According to vdW-DF-cx, xenotime ErPO4 has a volume of 11.7 Å³ per atom. Experiment gives it a volume of 11.73 Å³/atom (diffraction).
At the SCAN level, rock-salt MnO (Fm-3m) shows a volume of 10.7 Å³ per atom. Experimentally, MnO (Fm-3m) has a volume of 10.97 Å³/atom (diffraction).
According to PET-OMat (a learned potential that was trained on PBE), at its own relaxed structure and not DFT's, tetragonal WSi2 has a volume of 13.7 Å³ per atom. When it is measured, the volume is 13.48 Å³/atom (diffraction).
According to RPBE, monoclinic ThC2 has a volume of 15.9 Å³ per atom. In the lab, it shows a volume of 14.69 Å³/atom (diffraction).